Calculated properties

PBEsol run on hexagonal NbVC2 (P-6m2, No. 187) finished: density = 5.941 g/cm³, mean distance to the nearest neighbour = 2.064 Å, lattice constant a = 3.575 Å, lattice constant c = 4.239 Å, mean distance from the Nb site to its 5 nearest neighbours = 2.086 Å
PBEsol run on tetragonal ZnNaAs (P4/nmm, No. 129) finished: density = 4.529 g/cm³, mean distance to the nearest neighbour = 2.727 Å, lattice constant a = 4.120 Å, lattice constant c = 7.055 Å, mean distance from the Zn site to its 4 nearest neighbours = 2.569 Å; vs experiment: a = 4.176, c = 7.088 Å (C38)
PBEsol run on alpha-Zr (P6_3/mmc, No. 194) finished: density = 6.741 g/cm³, mean distance to the nearest neighbour = 3.150 Å, lattice constant a = 3.186 Å, lattice constant c = 5.114 Å, mean distance from the Zr site to its 12 nearest neighbours = 3.168 Å; vs experiment: density = 6.5 g/cm³ (α, hcp, 298 K), a = 3.23, c = 5.15 Å (cph)
PBEsol run on cubic ReO3, (001)-plane biaxial strain: -2.4% finished: density = 7.729 g/cm³, mean distance to the nearest neighbour = 1.842 Å, shortest distance from Re to its first shell of neighbours = 1.828 Å, longest distance from Re to its first shell of neighbours = 1.881 Å, strain normal to the (001) plane = 0.423 %; vs experiment: unstrained ReO3 (Pm-3m): density = 7.4 g/cm³
PBEsol run on trigonal Al2InN3 (P3m1, No. 156) finished: density = 4.835 g/cm³, mean distance to the nearest neighbour = 1.922 Å, lattice constant a = 3.229 Å, lattice constant c = 8.018 Å, mean distance from the In site to its 4 nearest neighbours = 2.103 Å
PBEsol run on rhombohedral TiHfN2 (R3m, No. 160) finished: density = 8.066 g/cm³, mean distance to the nearest neighbour = 2.012 Å, lattice constant a = 3.336 Å, lattice constant c = 16.30 Å, mean distance from the Ti site to its 4 nearest neighbours = 1.997 Å
PBEsol run on diamond cubic Sn, (001)-plane biaxial strain: -1.5% finished: density = 5.718 g/cm³, mean distance to the nearest neighbour = 2.819 Å, shortest distance from Sn to its first shell of neighbours = 2.819 Å, longest distance from Sn to its first shell of neighbours = 2.819 Å, strain normal to the (001) plane = 1.590 %; vs experiment: unstrained Sn (grey tin, Fd-3m): density = 5.75 g/cm³ (293 K)
r2SCAN run on Au5Ag (R32) finished: density = 17.27 g/cm³, mean distance to the nearest neighbour = 2.885 Å, lattice constant a = 5.003 Å, lattice constant c = 14.54 Å, mean distance from the Ag site to its 12 nearest neighbours = 2.916 Å
PBEsol run on CsCl-type SbIn (Pm-3m, No. 221) finished: density = 7.576 g/cm³, mean distance to the nearest neighbour = 3.229 Å, lattice constant a = 3.729 Å, mean distance from the Sb site to its 8 nearest neighbours = 3.229 Å; vs experiment: SbIn (cubic -43m, F-43m): density = 5770 kg/m³
PBEsol run on wurtzite MgS (P63mc) finished: density = 2.079 g/cm³, mean distance to the nearest neighbour = 2.444 Å, lattice constant a = 4.025 Å, lattice constant c = 6.417 Å, mean distance from the Mg site to its 4 nearest neighbours = 2.446 Å; vs experiment: MgS (cubic, Fm-3m): density = 2.68 g/cm³ (298 K)
PBEsol run on 2H-AgCoO2 (P63/mmc) finished: density = 7.717 g/cm³, mean distance to the nearest neighbour = 1.948 Å, lattice constant a = 2.843 Å, lattice constant c = 12.22 Å, mean distance from the Co site to its 6 nearest neighbours = 1.895 Å
PBEsol run on tetragonal LiRbI2 (P4/mmm, No. 123) finished: density = 3.618 g/cm³, mean distance to the nearest neighbour = 3.408 Å, mean distance from Rb to its 6 nearest neighbours = 3.412 Å, mean distance from Li to its 6 nearest neighbours = 3.412 Å
PBEsol run on tetragonal TlCu2S2 (I4/mmm, No. 139) finished: density = 7.177 g/cm³, mean distance to the nearest neighbour = 2.508 Å, lattice constant a = 3.700 Å, lattice constant c = 13.37 Å, mean distance from the Cu site to its 4 nearest neighbours = 2.320 Å; vs experiment: a = 3.777, c = 13.379 Å (diffraction)
r2SCAN run on antifluorite Rb2Se (Fm-3m, No. 225), (001)-plane biaxial strain: +2.4% finished: density = 3.088 g/cm³, mean distance to the nearest neighbour = 3.522 Å, shortest distance from Rb to its first shell of neighbours = 3.522 Å, longest distance from Rb to its first shell of neighbours = 3.522 Å, strain normal to the (001) plane = -1.824 %; vs experiment: unstrained Rb2Se (cubic, Fm-3m): density = 3.22 g/cm³ (298 K)
PBEsol run on rhombohedral YLiS2 (R-3m, No. 166) finished: density = 3.389 g/cm³, mean distance to the nearest neighbour = 2.692 Å, lattice constant a = 3.862 Å, lattice constant c = 18.21 Å, mean distance from the Li site to its 6 nearest neighbours = 2.687 Å; vs experiment: a = 3.898, c = 18.56 Å
PBEsol run on zinc-blende ZnS (F-43m) finished: density = 4.205 g/cm³, mean distance to the nearest neighbour = 2.321 Å, lattice constant a = 5.359 Å, mean distance from the S site to its 4 nearest neighbours = 2.321 Å; vs experiment: density = 4.08 g/cm³ (zincblende, theoretical (fully dense)), a = 5.41 Å (cubic, 300 K)